Simulation summary

At the r²SCAN+U level, RhCoBa₂O₆ (Fm3̄m, cubic) shows a volume per atom of 13 Å^3/atom.
Experiment gives InTlS2 (P63/mmc) a volume of 23.63 Å³/atom (diffraction). At the r2SCAN meta-GGA level, InTlS₂ (C2/c, monoclinic) shows a volume per atom of 28 Å^3/atom.
At the r²SCAN+rVV10 level, VCu₂NaSe₄ (P1, triclinic) shows a volume per atom of 23 Å^3/atom.
According to r2SCAN meta-GGA, SrLiP (P6₃/mmc, hexagonal) has a volume per atom of 22 Å^3/atom.
At the DFT (PBE) level, MnAgO₂ (C2/m, monoclinic) shows a volume per atom of 13 Å^3/atom.
At the DFT (PBE) level, CuVCl4 (I-4) shows a volume per atom of 29 Å^3/atom.
According to r²SCAN+rVV10, Mn₂F₅ (C2/c, monoclinic) has a volume per atom of 13 Å^3/atom.
According to r2SCAN meta-GGA, Os₂Sc₃Si₃ (Cmcm, orthorhombic) has a volume per atom of 17 Å^3/atom.
According to r²SCAN+D3, HfBa₂Se₄ (Cmce, orthorhombic) has a volume per atom of 31 Å^3/atom.
According to r2SCAN meta-GGA, NaPS₃ (Cc, monoclinic) has a volume per atom of 25 Å^3/atom.
According to r2SCAN meta-GGA, Cu2MgCo3O8 (R-3m) has a volume per atom of 9 Å^3/atom.
According to r2SCAN meta-GGA, ScW3ReB5 (Cmcm) has a volume per atom of 11 Å^3/atom.
According to r2SCAN meta-GGA, Al₂Be₁₀C₅N₂ (P3̄m1, trigonal) has a volume per atom of 8 Å^3/atom.
At the r²SCAN+D4 level, NbI₃Br (C2/m, monoclinic) shows a volume per atom of 36 Å^3/atom.
At the r2SCAN meta-GGA level, Pt₃Ca (Pm3̄m, cubic) shows a volume per atom of 17 Å^3/atom.
According to r2SCAN meta-GGA, Mn₂Ce (Fd3̄m, cubic) has a volume per atom of 20 Å^3/atom.
According to HSE06+D3, HfGeBr6 (R-3) has a volume per atom of 29 Å^3/atom.
According to r2SCAN meta-GGA, BeIrWB₃ (Pmc2₁, orthorhombic) has a volume per atom of 10 Å^3/atom.
According to r²SCAN+rVV10, RuCaSi (P4/nmm, tetragonal) has a volume per atom of 20 Å^3/atom.
According to r2SCAN meta-GGA, Sn₃Cu₁₀Pd₅ (I4mm, tetragonal) has a volume per atom of 14 Å^3/atom.
At the DFT (PBEsol) level, Cu₅KS₄ (P4̄m2, tetragonal) shows a volume per atom of 17 Å^3/atom.
At the r2SCAN meta-GGA level, FeNiBe4 (P4/mmm) shows a volume per atom of 9 Å^3/atom.
At the HSE06 hybrid DFT level, HfY₂O₅ (Cmcm, orthorhombic) shows a volume per atom of 15 Å^3/atom.
At the r2SCAN meta-GGA level, NbCuBa₂O₆ (R3̄m, rhombohedral) shows a volume per atom of 14 Å^3/atom.
In experiments on LiPO3 (P21/c), the volume is 11.91 Å³/atom (diffraction). At the r2SCAN meta-GGA level, LiPO₃ (C2/c, monoclinic) shows a volume per atom of 10 Å^3/atom.
According to r2SCAN meta-GGA, TlHgBa (P6₃/mmc, hexagonal) has a volume per atom of 33 Å^3/atom.
At the r²SCAN+rVV10 level, AgAuSe (Fddd) shows a volume per atom of 22 Å^3/atom.
At the r²SCAN+U level, Mo₂FeRbO₈ (P3̄, trigonal) shows a volume per atom of 17 Å^3/atom.
According to r2SCAN meta-GGA, Al₂ZnSiP₄ (Pc, monoclinic) has a volume per atom of 20 Å^3/atom.
According to r²SCAN+rVV10, SrUF6 (P42/m) has a volume per atom of 15 Å^3/atom.
Measurements on Dy2O3 (Ia-3) find a volume of 15.01 Å³/atom (diffraction). At the r2SCAN meta-GGA level, hexagonal Dy₂O₃ shows a volume per atom of 13 Å^3/atom.
At the DFT (PBE) level, Fe2MnGa (Fm-3m) shows a volume per atom of 11 Å^3/atom.